Formula & System & Theory & Cell volume per atom [Å³/atom] & measured \\
\hline
NiAs-type aluminum arsenide & -2% (0001) biaxial strain & r2SCAN meta-GGA & 17.6 & unstrained AlAs (F-43m): volume = 22.67 Å³/atom (diffraction) \\